Computed values

| compound | symmetry | system | method | remark | result | observed |
|---|---|---|---|---|---|---|
| Ga5Mg4CsTe12 | P1 | - | r2SCAN meta-GGA | - | magnetic moment 0.0 μB/atom | - |
| Ta2LaO5N | Pnma | - | r2SCAN meta-GGA | - | shear modulus 90 GPa; Young's modulus 231 GPa | - |
| Ba9Sb2Te6 | P-31m | V_Te[0] defect | r²SCAN+rVV10 | - | change of the net moment by a vacancy 1.98 μB | - |
| Zr15YO12N13 | R3 | - | r2SCAN meta-GGA | - | density 5.74 g/cm³; energy above competing phases 45 meV/atom; cohesive energy 7.18 eV/atom | - |
| BiSr2 | P4/nmm | - | r2SCAN meta-GGA | - | density 5.43 g/cm³; energy above competing phases 55 meV/atom; cohesive energy 2.87 eV/atom | BiSr2 (La2Sb type, I4/mmm): density = 5.75 g/cm³ (X-ray diffraction) |
| Tc2ThB2 | Fddd | - | r2SCAN meta-GGA | the magnetic order is undecided | largest atomic moment 0.20 μB; magnetisation 0.08 T; size of the spin polarisation at Fermi level 23 %; lead of parallel spins over the best other order 2 meV per magnetic atom | - |
| Ti11Zr2Hf2Cs8GeO35Te | P1 | - | r²SCANh | - | magnetic moment 0.0 μB/atom | - |
| Y2SrTe4 | Pnma | - | r²SCAN+rVV10 | - | shear modulus 21 GPa; Young's modulus 55 GPa | - |
| FeK4Sb3S8 | P-1 | - | HSE06 hybrid DFT | - | calculated least direct gap 2.16 eV; calculated band gap with spin-orbit coupling 2.14 eV | - |
| SnAlCuS4 | I-4 | - | DD-r²SCANH with spin-orbit coupling | - | excess of the least direct gap over the band gap by DD-r2SCANH 0.00 eV | - |
| Ti3Ge2N2 | P63/mmc | - | r2SCAN meta-GGA | - | formation energy -1.2 eV/atom | - |
| Y2Te3 | R-3m | - | DD-RSH-CAM with spin-orbit coupling | - | calculated excess of the least direct gap over the band gap by DD-RSH-CAM 0.83 eV | - |
| Cd2SiSeF6 | I-42d | - | HSE06 hybrid DFT | - | calculated band gap 4.0 eV | - |
| SrBaOTe | P4/nmm | Na_Sr defect | r²SCAN, against HSE06's band edges | - | dopant acceptor level above the valence-band top 0.44 eV; defect's deepest level, from the nearer band edge 0.44 eV | - |
| SnIrTa | P42/mmc | - | DD-r²SCANH with spin-orbit coupling | - | calculated band gap 0.9 eV | SnIrTa (F-43m): optical gap = 2.4 eV (diffuse reflectance) |
| Hf5BN4 | I4/m | (100) surface | r2SCAN meta-GGA | - | surface energy 2.2 J/m2 | - |
| Ga5NiMg | P4/mmm | - | r2SCAN meta-GGA | - | shear modulus 18 GPa; Young's modulus 50 GPa | - |
| Ca6GeO8 | Fm-3m | - | r²SCAN+U, scaled to measurement | - | energy of Mn²⁺'s emission from r2SCAN+U 1.94 eV | - |
| In3Cu2Mn2 | Pnma | - | r2SCAN meta-GGA | - | density 7.54 g/cm³; energy above competing phases 117 meV/atom; cohesive energy 3.03 eV/atom; states at Fermi level 0.48 per eV per atom | - |
| Hf4CuBi2S11Cl | P21/m | - | DFT (PBEsol) | - | formation energy -1.1 eV/atom | - |
| B14O | R3m | - | HSE06 hybrid DFT | - | calculated least direct gap 2.61 eV | - |
| Zr3C2Te | P-3m1 | - | a learned potential, on slabs that it relaxed and DFT didn't | - | mean surface energy of the equilibrium shape, from slabs that a learned potential relaxed and DFT didn't 1.34 J/m²; share of the equilibrium shape on its main form of face, from slabs that a learned potential relaxed and DFT didn't 58 %; flatness of the equilibrium shape, from slabs that a learned potential relaxed and DFT didn't 1.73; elongation of the equilibrium shape, from slabs that a learned potential relaxed and DFT didn't 1; sphericity of the equilibrium shape, from slabs that a learned potential relaxed and DFT didn't 0.83 | - |
| Au4Ge3P5 | Pc | - | r2SCAN meta-GGA | - | density 8.14 g/cm³; cohesive energy 3.66 eV/atom; states at Fermi level 0.141 per eV per atom | - |
| NiLa3 | Pnma | - | r2SCAN meta-GGA | - | formation energy -0.2 eV/atom | formation enthalpy = -52.1 kJ/mol |